First-principles data

Q: What does DFT-r2SCAN give for BaMgGe [P213]?
A: The atomic volume is 32.0 A^3/atom.
In the lab, BaMgGe (P4/nmm) shows a volume of 28.42 Å³/atom (diffraction).

Task: estimate the r²SCAN+rVV10 result for C11H11CuNO7 [P-1].
Answer: E_form -0.53 eV per atom

Task: estimate the r²SCAN+rVV10 result for Ba8P3NI4 [R-3m].
Answer: bandgap calculated with spin–orbit coupling (SOC) 1.25 eV

Task: estimate the r²SCAN shifted to the HSE06 gap result for Cs2KSn2F7 [C2/m].
Answer: refractive index at 589 nm in a direction 3° from the a axis 1.63, n(589 nm) nearly ⊥ ab 1.66 and index of refraction for b-polarized light (589 nm) 1.68

Q: What does r²SCAN+rVV10 give for Cs3PmDy2Te6 [C2/m]?
A: The electron mass parallel to the b-axis is 0.41 m_0, the a-axis electron effective mass is 0.41 m_0 and the electron effective mass perpendicular to the ab plane is 0.61 m_0.

Q: What does r²SCAN+rVV10 give for AgGaI2Br2 [P1]?
A: The mean atoms-in-molecules (AIM) basin volume for Ag is 25.0 Å³, the mean atoms-in-molecules (AIM) basin volume for Ga is 14.0 Å³, the mean atoms-in-molecules (AIM) basin volume for I is 46.4 Å³ and the mean atoms-in-molecules (AIM) basin volume for Br is 38.7 Å³.

Q: What does r²SCAN+rVV10 give for La2HgI6 [P-31m]?
A: The valence-band separation Ev1 − Ev2 is 1.54 eV.

Q: What does DFT-r2SCAN give for Sc2ZrN [Immm]?
A: The ε2 at 3 eV excluding the intraband (Drude) term is 6.1 and the ε2 at 5 eV excluding the intraband (Drude) term is 6.6.

Q: What does DFT-r2SCAN give for Zr4RuZn3 [P4/mmm]?
A: The electric field gradient (EFG) Vzz at ruthenium nuclei is -2.71 ×10²¹ V/m², the electric field gradient asymmetry η at the ruthenium nucleus is 0.00, the absolute value of the nuclear quadrupole coupling constant of ruthenium is 30.1 MHz and the highest Ru NQR frequency is 9.04 MHz.

Q: What does DFT-r2SCAN give for Ac(SeO4)Cl [C2/m]?
A: The chlorine 3p occupation number per atom is 5.4, the normalized first moment of the occupied Cl 3p projected density of states about the VBM is -0.74 eV, the oxygen 2p occupation number per atom is 4.7 and the normalized first moment of the occupied O 2p projected density of states about the VBM is -2.89 eV.

Task: estimate the r²SCAN+rVV10 shifted to the HSE06 gap result for C14H9IN2 [P-1].
Answer: refractive index at 589 nm in a direction 28° from the a axis 1.63, 589 nm refractive index along an indicatrix axis inclined at 22° to b 2.04 and principal index of refraction at λ = 589 nm with vibration direction 26° from c 2.61

Q: What does DFT-r2SCAN give for Sr2Au3Ga4Sb [P-4m2]?
A: The mean atoms-in-molecules (AIM) basin volume for Sr is 19.4 Å³, the mean atoms-in-molecules (AIM) basin volume for Au is 28.1 Å³, the mean atoms-in-molecules (AIM) basin volume for Ga is 18.0 Å³ and the mean atoms-in-molecules (AIM) basin volume for Sb is 28.0 Å³.

Task: estimate the DFT-r2SCAN result for Cs2KAlH6 [Fm-3m].
Answer: atomic volume 17.3 A^3/atom

Q: What does DFT-r2SCAN give for AgRuSbO6 [C2/c]?
A: The elastic stiffness C11 is 229 GPa, the elastic stiffness C12 is 127 GPa, the elastic stiffness C13 is 60.5 GPa, the elastic stiffness C22 is 270 GPa, the elastic stiffness C23 is 63.4 GPa and the elastic stiffness C33 is 113 GPa.

Q: What does DFT-HSE06 give for Am6VO12 [R-3]?
A: The calculated spin-resolved band gap (one channel) is 4.01 eV.

Task: estimate the DFT-r2SCAN result for CaB2S4 [P21/c].
Answer: elastic stiffness C46 -13.4 GPa